formula, symmetry, functional, remark, mean atomic volume [Å³/atom], experiment
RbScS2, R3m, PBEsol, -, 23.6, "RbScS2 (R-3m): volume 23.98 Å³/atom (293 K, diffraction)"
orthorhombic Sc2Se2Te, "Immm, no. 71", PET-OMAD-S (machine-learned potential), -, 25.7, -
rhombohedral KNa2YCl6, "R-3, no. 148", PBEsol, -, 28.9, -
hexagonal Pd6SiSb2, "P-62m, no. 189", MACE-MPA-0 (machine-learned potential), -, 16.6, -
Mg2ZnO3, C2/c, GAM, -, 9.9, -
rhombohedral TiMoC2, "R-3m, no. 166", PET-OMat-S (machine-learned potential), -, 10.2, -
hexagonal PbSiGe3O9, "P-6c2, no. 188", PBEsol, -, 13.2, -
CsNiCl3-type rubidium cobalt trichloride, -, HSE06, -, 26.6, -
Ni2AlSi3, C2221, r2SCAN, -, 12.9, -
orthorhombic GaAl2As3, "Pmn21, no. 31", PBEsol, -, 23.0, -
orthorhombic Sc3RhNi2SiGe2, "Amm2, no. 38", r2SCAN, -, 15.5, -
monoclinic Ga2SbAs, "Cm, no. 8", r²SCAN+D4, -, 25.4, -
trigonal Pb3P2Se6, "P-3, no. 147", TM, -, 28.1, -
tetragonal LaFeSi3, "I4mm, no. 107", PBEsol, -, 16.6, -
hexagonal nickel monogermanide (NiGe), "P6/mmm, no. 191", PET-OMat-S (machine-learned potential), -, 14.4, NiGe (Pnma): volume 13.40 Å³/atom (diffraction)
Hg2Mg4SSe5, Cm, HSE06, -, 26.7, -
4H-barium ruthenium trioxide, "P63/mmc, no. 194", SevenNet-l3i5 (machine-learned potential), -, 14.1, BaRuO3 (R-3m): volume 13.78 Å³/atom (diffraction)
Cd6Zn3HgSe2Te8, Pm, Stillinger-Weber (force field), -, 30.9, -
RbKMoCl4Br2, C2, PBEsol, -, 27.9, -
Ni5AlSe2, I4/mmm, r²SCAN+rVV10, -, 14.3, -
orthorhombic SrRu2Ge2, "Fddd, no. 70", LDA, -, 19.7, -
Mg2Cd4Se2S3Te, Cm, PET-OMAD-S (machine-learned potential), -, 26.7, -
orthorhombic Rh2MoWO10, "Pmm2, no. 25", PBEsol, doubtful, 11.2, -
La2HfZrPt2, Ibam, r2SCAN, -, 25.7, -